compound  space group  system  measured  functional  result
pyrolusite (MnO<sub>2</sub>)  -  -  a = 4.388, c = 2.865 Å (pyrolusite, 298 K, X-ray diffraction)  DFT-PBEsol  lattice parameter a 4.376 Å; lattice parameter c 2.832 Å
Hg2ZnSeTe2  I-4m2  P substituting for Te, 25% P  -  DFT-PBE  lattice parameter a 4.365 Å; lattice parameter c 19.05 Å; doped-site bond distance d<sub>avg</sub>, averaged over the 4 nearest neighbours 2.433 Å; ΔV<sub>atom</sub>/V<sub>atom</sub> -6.437 %
monoclinic TiNbGe<sub>2</sub>Si<sub>2</sub>  #5  -  -  DFT-PBE  lattice parameter a 4.934 Å; lattice parameter b 8.524 Å; lattice parameter c 5.021 Å; ρ<sub>calc</sub> 6.168 g/cm3; average nearest-neighbor distance ⟨d<sub>NN</sub>⟩ 2.598 Å; angle β between the conventional lattice vectors a and c 119.2 degrees
M-type LuTaO<sub>4</sub>  #15  -  -  DFT-PBE  lattice parameter a 6.939 Å; lattice parameter b 10.88 Å; lattice parameter c 5.049 Å
matlockite-type SrFCl  P4/nmm  Br substituting for Cl, 1 in 8  -  DFT-r2SCAN  lattice parameter a 4.142 Å; lattice parameter c 7.031 Å; doped-site bond distance d<sub>avg</sub>, averaged over the 13 nearest neighbours 3.322 Å; ΔV<sub>atom</sub>/V<sub>atom</sub> 1.391 %
monoclinic ordered Ga<sub>0.25</sub>Al<sub>0.75</sub>As  #6  Ge atom occupying an Al lattice site (Ge<sub>Al</sub>) (site 1 of 6), Ge doping level: 8.33%  -  DFT-PBE  lattice parameter a 7.049 Å; lattice parameter b 4.079 Å; lattice parameter c 13.47 Å; doped-site bond distance d<sub>avg</sub>, averaged over the 4 nearest neighbours 2.541 Å; ΔV<sub>atom</sub>/V<sub>atom</sub> 1.032 %
trigonal MgCdZn<sub>4</sub>O<sub>6</sub>  #156  -  -  DFT-PBEsol  lattice parameter a 3.261 Å; lattice parameter c 16.21 Å
MnP-type PtGe  #62  -  a = 5.719, b = 3.697, c = 6.084 Å (diffraction, on the paper's own axes)  DFT-PBE  lattice parameter a 5.830 Å; lattice parameter b 3.742 Å; lattice parameter c 6.185 Å; ρ<sub>calc</sub> 13.18 g/cm3; average nearest-neighbor distance ⟨d<sub>NN</sub>⟩ 2.512 Å; closest atom–atom distance 2.512 Å
BiSbTe3  R3m  -  -  PBE+D3(BJ)  lattice parameter a 4.328 Å; lattice parameter c 30.08 Å; ρ<sub>calc</sub> 7.285 g/cm3; average nearest-neighbor distance ⟨d<sub>NN</sub>⟩ 3.063 Å; average interlayer spacing 10.03 Å
CuAu-ordered Al<sub>0.5</sub>In<sub>0.5</sub>As  #115  -  -  DFT-PBE  lattice parameter a 4.202 Å; lattice parameter c 5.951 Å
CdZnSiO4  I212121  -  -  DFT-PBEsol  lattice parameter a 6.705 Å; lattice parameter b 7.026 Å; lattice parameter c 7.418 Å; ρ<sub>calc</sub> 5.129 g/cm3; average nearest-neighbor distance ⟨d<sub>NN</sub>⟩ 1.768 Å; mean Cd–neighbor distance (4 nearest neighbors) 2.169 Å
tetragonal ReMoO<sub>6</sub>  #99  -  -  DFT-PBEsol  lattice parameter a 5.328 Å; lattice parameter c 3.806 Å